Simulation summary

[r2SCAN] FeGaNiO4 (Imma, orthorhombic), transition: Curie: magnetic disordering energy = 68 meV per spin, ratio of spin-disordered to spin-ordered local moment magnitude = 102 %, pressure change on spin disordering = 0.9 GPa
[r2SCAN] ordered Na0.5Li1.5Nb4O11 (P1, triclinic), (001) surface: surface energy γ = 0.93 J/m^2
[r2SCAN] Sr8Ga7 (P213): heat of formation = -0.48 eV/atom
[r2SCAN] Al2S3 (R-3c, rhombohedral): calculated band-gap energy = 2.88 eV [experimental value: Al2S3 (α, P61): band gap 4.1 eV (300 K)]
[the study of doping limits (r2SCAN, against HSE06's band edges)] B3NdO6 (C2/c, monoclinic): upper limit of the Fermi level under n-type doping, measured down from the CBM = 2.31 eV, p-type Fermi-level pinning energy above the valence-band maximum = 1.21 eV
[the study of adsorption in HSE06 (starting from r2SCAN+rVV10's structures)] Ba3In2O6 (I4/mmm, tetragonal), (001) surface: ΔE_ads(CO) at the HSE06 level = -0.30 eV
[r2SCAN] EuO2Sr (R-3m, rhombohedral): ρ = 6.77 g cm⁻³, energy relative to competing phases = 20 meV/atom, cohesive energy of the solid = 5.40 eV/atom, DOS at E_F = 0.35 per eV per atom
[DD-r2SCANH with spin-orbit coupling] NaBa4Ga2B8O18Br3 (P42nm): calculated band-gap energy = 6.39 eV
[the study of doping limits (r2SCAN, against HSE06's band edges)] BaLi2S4Si (I-42m, tetragonal): upper limit of the Fermi level under n-type doping, measured down from the CBM = 0.98 eV, p-type Fermi-level pinning energy above the valence-band maximum = 0.07 eV, doping limit (lesser of n-type and p-type) = 0.07 eV
[r2SCAN] GaY (Cmcm, orthorhombic): atomic volume = 23.9 Å³/atom [experimental value: volume 23.79 Å³/atom (diffraction)]
[HSE06] HoO4V (I41/amd, tetragonal) (remark: 4f levels left out): calculated smallest valence-to-conduction band separation at the same k-point = 4.48 eV, calculated electronic band gap E_g with SOC included = 4.47 eV [experimental value: band gap 3.79 eV (optical absorption)]
[r2SCAN+rVV10] MnSn2Te4 (R-3m, rhombohedral): net spin moment = 0.00 μB per atom